{"compound": "NbCuO3", "space_group": "#161", "experimental value": "NbCuO3 (C2/m): volume 13.54 Å³/atom (diffraction)", "method": "DFT (PBEsol)", "volume [Å³ per atom]": 10.9}
{"compound": "tetragonal BaO2", "space_group": "#139", "system": "+2% strain applied along the [100] axis", "experimental value": "unstrained BaO2 (I4/mmm): volume 16.33 Å³/atom (diffraction)", "method": "WC", "volume [Å³ per atom]": 16.4}
{"compound": "AlGa5PSb5", "space_group": "#8", "method": "RPBE", "volume [Å³ per atom]": 29.8}
{"compound": "Cr2HF", "space_group": "P-4m2", "system": "at 6 GPa", "method": "PET-OMat-S (machine-learned potential)", "remark": "not the ground state; doubtful: it relaxed to a cell whose proportions differ from the given one's by over 8%", "volume [Å³ per atom]": 12.7}
{"compound": "Ti4Ca2SrBaO12", "space_group": "#139", "system": "biaxially strained by +3% in the (001) plane", "method": "rigid-ion Morse (force field)", "volume [Å³ per atom]": 12.3}
{"compound": "WO3", "space_group": "#113", "experimental value": "WO3 (P21/c): volume 13.22 Å³/atom (diffraction)", "method": "PET-OMAD-S (machine-learned potential)", "volume [Å³ per atom]": 13.9}
{"compound": "GaInO3", "space_group": "#155", "experimental value": "GaInO3 (P63/mmc): volume 11.42 Å³/atom (diffraction)", "method": "DFT (PBEsol)", "volume [Å³ per atom]": 11.2}
{"compound": "AlGaO3", "space_group": "#31", "method": "DFT (PBEsol)", "volume [Å³ per atom]": 14.2}
{"compound": "TaSi3C2Ge2", "space_group": "#6", "system": "+1.6% strain applied along the [100] axis", "method": "DFT (PBE)", "volume [Å³ per atom]": 14.8}
{"compound": "CaIn2", "space_group": "P63/mmc", "system": "+1.2% biaxial strain in the (0001) plane", "method": "DFT-LDA", "volume [Å³ per atom]": 25.5}
{"compound": "Ga2NAs", "space_group": "#156", "system": "biaxially strained by -0.5% in the (10-10) plane", "method": "PET-OMAD-S (machine-learned potential)", "volume [Å³ per atom]": 16.6}
{"compound": "Cu3AsS4", "space_group": "#31", "system": "biaxially strained by +0.75% in the (001) plane", "experimental value": "unstrained Cu3AsS4 (Pmn21): volume 18.37 Å³/atom (diffraction)", "method": "vdW-DF2", "volume [Å³ per atom]": 21.3}